Crystal & Symmetry & System & experiment & Method & Result \\
\hline
ZrTiS4 & P-4m2 & - & - & r²SCAN & calculated smallest direct gap 0.603 eV \\
YScO3 & P3m1 & - & - & HSE06 & calculated smallest direct gap 5.690 eV \\
GeSi2O6 & C2 & (001) biaxial strain, ε = -3% & - & HSE06@PBE & calculated smallest direct gap 6.896 eV \\
Mn2HfSnO6 & R3 & - & - & HSE06 & calculated smallest direct gap 3.357 eV; largest spin moment on one atom 4.559 μB \\
Sn3SiO8 & C2/m & on the lattice of Ge3SiO8 & - & HSE06 & calculated smallest direct gap 5.393 eV \\
Ag2PbGeSe4 & Ama2 & - & - & HSE06@PBE & calculated smallest direct gap 1.862 eV \\
InGa5PAs5 & Cm & -1.5% biaxial strain in the (010) plane & - & HSE06@PBE & calculated smallest direct gap 0.948 eV \\
BaSrTi2O6 & Cm & +1.5% [100]/[010] shear strain & BaSrTi2O6 (alloy, Pm-3m): smallest direct gap 3.96 eV (film, optical transmittance) & PBEsol & calculated smallest direct gap 2.347 eV \\
ZnSiN2 & P3m1 & P = 6 GPa & - & PBEsol & calculated smallest direct gap 0.759 eV \\
GeAsSe & - & ultrathin sheet, +2% in-plane biaxial strain & - & LDA & calculated smallest direct gap 1.641 eV \\
InGa2Al3As6 & Cm & - & - & HSE06@PBE & calculated smallest direct gap 1.383 eV \\
TiSi2O6 & C222 & P = 2 GPa & - & r²SCAN & calculated smallest direct gap 4.864 eV \\
Zn4S3Se & Pm & +0.75% [001] uniaxial strain & - & HSE06@PBE & calculated smallest direct gap 2.879 eV \\
Al3GaN4 & Pm-3m & P = 4 GPa & Al0.75Ga0.25N (alloy, wurtzite, P63mc): band gap 5.25 eV (film, 300 K, deep-UV photoluminescence) & PBE & calculated smallest direct gap 2.173 eV \\
SbI3 & - & sheet & - & HSE06 & calculated smallest direct gap 2.951 eV \\
GaB5N4P2 & Amm2 & - & - & LDA & calculated smallest direct gap 0.719 eV \\